First-principles data

Q: What does PBEsol give for Ca3HfZr2Sb6 in Cm, no. 8?
A: The calculated bandgap energy is 0.0 eV.

Task: estimate the r2SCAN result for SrGaAlTe2S2 in Pnc2, no. 30.
Answer: calculated bandgap energy 2.3 eV

Task: estimate the MN12-SX result for Al3PAs2 in Imm2 (at 4 GPa).
Answer: calculated bandgap energy 2.1 eV

Task: estimate the SCAN+rVV10 result for PdC2 in Pa-3, no. 205.
Answer: calculated bandgap energy 0.0 eV

Task: estimate the LDA result for CaZnGe in P4/nmm, no. 129.
Answer: calculated bandgap energy 0.0 eV

Task: estimate the LDA result for Ca6SiGeO2 in Fm-3m, no. 225.
Answer: calculated bandgap energy 0.0 eV
Experiment gives Ca6SiGeO2 (alloy, Pnma) a band gap of 0.84 eV (diffuse reflectance).

Task: estimate the HSE06 result for Y3ScS4 in Pm-3m.
Answer: calculated bandgap energy 0.0 eV

Q: What does HSE12 give for In2Ga2AlAs5 in R3m, no. 160?
A: The calculated bandgap energy is 1.0 eV.